Simulation summary

Within PBE, WTiN2 (space group No. 166) is found to have a V/N of 10 A^3/atom.

Ga3NSe3 (space group No. 189) (at 4.5 GPa) was studied in PET-OMat-S+D3(BJ) (machine-learned potential), where its V/N equals 22 A^3/atom.

Within PBE+D3(BJ), ordered Hf0.5Zr0.5Cl4 (space group No. 3) is found to have a V/N of 27 A^3/atom.

Within PBE, D022 TiAl3 (space group I4/mmm) is found to have a V/N of 16 A^3/atom.

MoTi (space group No. 65) (-0.5% biaxial strain in the (001) plane) was studied in PET-OMat-S (machine-learned potential), where its V/N equals 16 A^3/atom.

Experiment gives Y2Si2O7 (P21/m) a volume of 12.79 Å³/atom (diffraction). Within PET-OMat-S (machine-learned potential), y-Y2Si2O7 is found to have a V/N of 13 A^3/atom.

Within PET-OMat-S (machine-learned potential), GeHfCSn (space group R3m) (at 3 GPa) is found to have a V/N of 20 A^3/atom.

HfZr2NbO8 (space group Amm2) was studied in SevenNet-l3i5 (machine-learned potential), where its V/N equals 11 A^3/atom.

Within PBEsol, GaAgCd4O6 (space group No. 10) is found to have a V/N of 12 A^3/atom.

ordered BeZnS0.5Te1.5 (space group No. 8) (+3% biaxial strain in the (001) plane) was studied in AM05, where its V/N equals 24 A^3/atom.

Within PBE, Ag2Cu2OS (space group Cmm2) is found to have a V/N of 19 A^3/atom.

ZnPbK2Br6 (space group No. 123) (at 1.5 GPa) was studied in PBE, where its V/N equals 34 A^3/atom.

Within PET-OMat-S (machine-learned potential), Ba3PBi (space group P63/mmc) is found to have a V/N of 43 A^3/atom.

ordered Mg0.25Zn0.75Se (space group No. 156) was studied in PBEsol, where its V/N equals 23 A^3/atom.

Within rev-vdW-DF2, ReMo2NbS8 (space group No. 156) (-3% biaxial strain in the (0001) plane) is found to have a V/N of 17 A^3/atom.

ordered Mg0.25Zn0.75O (space group No. 123) was studied in MACE-MPA-0 (machine-learned potential), where its V/N equals 10 A^3/atom.

Within PBEsol, ordered TiSi0.75Ge0.25 (space group No. 10) (+2.4% biaxial strain in the (001) plane) is found to have a V/N of 15 A^3/atom.

Experimentally, unstrained Al2O3 (C2/m) has a volume of 9.37 Å³/atom (diffraction). Within MACE-MPA-0 (machine-learned potential), theta-Al2O3 (space group No. 12) (-1.2% uniaxial strain along [001]) is found to have a V/N of 10 A^3/atom.

Within PBEsol, TiCdH3F3 (space group No. 47) is found to have a V/N of 15 A^3/atom.

Experiment gives ThNi2 (P6/mmm) a volume of 17.34 Å³/atom (diffraction). Within AM05, ThNi2 (space group Fd-3m) is found to have a V/N of 16 A^3/atom.

Ga6SbPSe4 (space group C2/m) was studied in PBEsol, where its V/N equals 20 A^3/atom.

HfNiGe (space group F-43m) was studied in PBEsol, where its V/N equals 16 A^3/atom.

Within PBE, InPdK (space group No. 216) is found to have a V/N of 29 A^3/atom.

Within PBE, Co2Cu2InAl (space group P-6m2) is found to have a V/N of 13 A^3/atom.